Simulation summary

When Zn4Fe4Rh3TiO16 in C2/c, No. 15 is calculated with HSE06, the volume is 10.8 Å³ per atom. As measured, ZrGeTe4 (Cmc21) has a volume of 29.04 Å³/atom (150 K, diffraction). When ZrGeTe4 in Cmc21, No. 36 is calculated with vdW-DF3-opt2, the volume is 29.3 Å³ per atom.